Simulation summary

Within r2SCAN, CaIn2 in P6_3/mmc is found to have a mean atomic volume of 27.0 Å³ per atom. rock-salt BaO in Fm-3m was studied in HSE06, where its mean atomic volume equals 21.2 Å³ per atom. La5Ge3 in P63/mcm was studied in r²SCAN+rVV10, where its mean atomic volume equals 30.2 Å³ per atom. Within r²SCAN+D4, GaNbCl7 in Immm is found to have a mean atomic volume of 28.3 Å³ per atom. CaCu2Ga2 in I4/mmm was studied in r2SCAN, where its mean atomic volume equals 17.6 Å³ per atom. W2Ga5 in P4/mbm was studied in r²SCAN+rVV10, where its mean atomic volume equals 15.8 Å³ per atom. LaMgCu in P-62m was studied in r2SCAN, where its mean atomic volume equals 23.9 Å³ per atom. Within r2SCAN, ordered Rb0.5K0.5CuH2 in Imm2 is found to have a mean atomic volume of 16.5 Å³ per atom. tetradymite-type Sb2Te2Se in R-3m was studied in optB86b-vdW, where its mean atomic volume equals 30.8 Å³ per atom. Experiment gives it a volume of 30.32 Å³/atom (302 K, diffraction). Tl2TaMoS4 in P-6m2 was studied in rev-vdW-DF2, where its mean atomic volume equals 21.8 Å³ per atom. Within r2SCAN, BaRh in Cmcm is found to have a mean atomic volume of 30.4 Å³ per atom. DyCuIn2Te3 in R3m was studied in r2SCAN, where its mean atomic volume equals 30.6 Å³ per atom. Within r2SCAN, LiSn2As3 in Cmc2_1 is found to have a mean atomic volume of 27.1 Å³ per atom. CsPdPb in P2_1/m was studied in PBEsol, where its mean atomic volume equals 34.4 Å³ per atom. Within r2SCAN, KNO3 in P6_322 is found to have a mean atomic volume of 17.3 Å³ per atom. In experiments on KNO3 (R3m), the volume is 15.92 Å³/atom (diffraction). Within r2SCAN, RbZnVO4 in Pna2_1 is found to have a mean atomic volume of 16.9 Å³ per atom. Within PBEsol, Sr3Au2 in R-3 is found to have a mean atomic volume of 31.9 Å³ per atom. As measured, it has a volume of 32.59 Å³/atom (diffraction). LiPd2H2 in Immm was studied in r2SCAN, where its mean atomic volume equals 9.6 Å³ per atom. NaTl-type LiZn in Fd-3m was studied in r2SCAN, where its mean atomic volume equals 14.2 Å³ per atom. In experiments on it, the volume is 15.14 Å³/atom (diffraction). Within r2SCAN, Ga6S7 in P3m1 is found to have a mean atomic volume of 22.0 Å³ per atom. Within r²SCAN+rVV10, RbCu4Se3 in P4/mmm is found to have a mean atomic volume of 19.7 Å³ per atom. Sr2GaTaO6 in I4/m was studied in r²SCAN+rVV10, where its mean atomic volume equals 12.2 Å³ per atom. In the lab, it shows a volume of 12.27 Å³/atom (298 K, diffraction). testibiopalladite (PdSbTe) was studied in r2SCAN, where its mean atomic volume equals 24.1 Å³ per atom. In the lab, it shows a volume of 23.27 Å³/atom (diffraction). GeI2 in R-3m was studied in r²SCAN+D4, where its mean atomic volume equals 36.5 Å³ per atom. Measurements on GeI2 (P-6m2) find a volume of 32.94 Å³/atom (diffraction). Within optB86b-vdW, ordered W0.5Mo0.5Te2 in P-6m2 is found to have a mean atomic volume of 25.6 Å³ per atom. Cs2AlBS4 in Fddd was studied in r²SCAN+rVV10, where its mean atomic volume equals 28.2 Å³ per atom. ZnTiWO6 in R3 was studied in r2SCAN, where its mean atomic volume equals 11.5 Å³ per atom. Within PBEsol, Li2ScRhSi2 in Pmn21 is found to have a mean atomic volume of 15.6 Å³ per atom. Zr3ReIn2 in P4/mmm was studied in r2SCAN, where its mean atomic volume equals 20.9 Å³ per atom. IrBr2F2 in Cmmm was studied in rev-vdW-DF2, where its mean atomic volume equals 18.0 Å³ per atom. Ca2Pb5Si in P4/mmm was studied in PBEsol, where its mean atomic volume equals 26.9 Å³ per atom. Pt5CdAs in P4/mmm was studied in r²SCAN+rVV10, where its mean atomic volume equals 16.2 Å³ per atom.